With HSE06, we obtain for ThCeO$_{4}$ (#141) a theoretical direct gap E$_{g}$^dir of 3.55 eV. Calculations on CaRbCl$_{3}$ (#62) with HSE06 yield a theoretical direct gap E$_{g}$^dir of 6.97 eV and a theoretical band gap with SOC of 6.94 eV. With r2SCAN+rVV10, we obtain for CsGe$_{6}$Nb$_{24}$Te$_{24}$ (#83) a mass density of 6.08 g/cc, an E$_{hull}$ (compound itself excluded from the hull) of 7 meV atom⁻¹, a cohesive energy E$_{c}$ of 5.12 eV atom⁻¹ and a density of states at the Fermi energy of 0.13 per eV per atom. With r²SCAN, we obtain for Ga$_{8}$HgIr$_{9}$ (#129) a volume of 14 Å³/atom. With an estimate of Ce³⁺'s light (PBEsol ΔSCF and a learned potential's force constants, scaled to measurement), we obtain for melilite-type Be$_{2}$Y$_{2}$SiO$_{7}$ an estimated Ce³⁺ 5d–4f photoluminescence (PL) energy of 3.12 eV. With r²SCAN, we obtain for Rh$_{2}$ZrMg (#123) a rigidity modulus of 62 GPa and an elastic modulus of 163 GPa. Calculations on thoreaulite (Ta$_{2}$SnO$_{6}$) with HSE06 yield a total magnetic moment per atom of 0.0 μ_B/atom. With HSE06, we obtain for NiTiGe half-Heusler a theoretical energy band gap of 0.9 eV. With r²SCAN, we obtain for PtTi$_{2}$BN (#166) a mass density of 9.43 g/cc, a cohesive energy E$_{c}$ of 6.49 eV atom⁻¹ and a density of states at the Fermi energy of 0.48 per eV per atom. With r²SCAN, we obtain for TcIn$_{30}$TlO$_{32}$ (#99) a theoretical energy band gap of 0.7 eV. Calculations on LuSc7RuPd5CuAu (P4/nmm) with r²SCAN yield a mass density of 7.95 g/cc, an E$_{hull}$ (compound itself excluded from the hull) of 33 meV atom⁻¹, a cohesive energy E$_{c}$ of 4.95 eV atom⁻¹ and a density of states at the Fermi energy of 0.60 per eV per atom. Calculations on Lu$_{2}$Ge$_{2}$O$_{7}$ (#12) with HSE06 yield a theoretical energy band gap of 5.8 eV. With r²SCAN, we obtain for Sr9Pb3Ir8O36 (R3) a mass density of 7.78 g/cc and a cohesive energy E$_{c}$ of 4.91 eV atom⁻¹. With r²SCAN, we obtain for Ti4WC4N (Cmcm) a mass density of 7.28 g/cc, an E$_{hull}$ (compound itself excluded from the hull) of 5 meV atom⁻¹, a cohesive energy E$_{c}$ of 7.24 eV atom⁻¹ and a density of states at the Fermi energy of 0.21 per eV per atom. Calculations on Mo$_{7}$VK$_{2}$S$_{16}$ (#1) with r²SCAN yield a total magnetic moment per atom of 0.0 μ_B/atom. Calculations on Ga$_{10}$Mg$_{3}$As$_{12}$ (#156) with r²SCAN yield an E$_{hull}$ (compound itself excluded from the hull) of 43 meV atom⁻¹. Calculations on TiO$_{2}$ (#12) with r2SCANh yield a volume of 12 Å³/atom. Measurements on TiO2 (P42/mnm) find a volume of 10.39 Å³/atom (300 K, diffraction). With r²SCAN, we obtain for Mg$_{2}$La$_{2}$SrBaAs$_{2}$O$_{12}$ (#134) a theoretical energy band gap of 3.6 eV. Calculations on RbTeOF$_{5}$ (#1) with r²SCAN yield a mass density of 4.11 g/cc, an E$_{hull}$ (compound itself excluded from the hull) of 1 meV atom⁻¹ and a cohesive energy E$_{c}$ of 3.54 eV atom⁻¹. Calculations on MgAg$_{2}$SiTe$_{4}$ (#121) with r2SCAN+rVV10 yield a formation energy from the elements of -0.3 eV atom⁻¹. With r²SCAN, we obtain for Pt$_{4}$Ni$_{2}$Co$_{3}$ (#12) a largest site-resolved magnetic moment of 2.16 Bohr magnetons, a magnetisation μ$_{0M}$ of 0.90 T, a magnitude of the spin polarization at the Fermi level of 67 % and a magnetic energy difference ΔE = E$_{other}$ − E$_{FM}$ (lowest-energy other order) of 10.7 meV per magnetic atom. With r2SCAN+rVV10, we obtain for Sr$_{16}$Ge$_{3}$As$_{2}$Te$_{7}$ (#1) a volume of 33 Å³/atom. Calculations on W$_{4}$Mg$_{3}$Se$_{4}$S$_{4}$Cl$_{6}$ (#1) with G₀W₀@r2SCAN (with r2SCAN's spin-orbit coupling added) yield a minimum vertical band gap from one-shot GW with spin-orbit coupling of 2.15 eV and a theoretical G0W0+SOC direct–fundamental gap difference of 0.00 eV. With r²SCAN, we obtain for Ru$_{2}$Co$_{2}$Y$_{2}$CaSrSi$_{4}$ (#99) a mass density of 5.04 g/cc, an E$_{hull}$ (compound itself excluded from the hull) of 55 meV atom⁻¹, a cohesive energy E$_{c}$ of 5.07 eV atom⁻¹ and a density of states at the Fermi energy of 0.58 per eV per atom.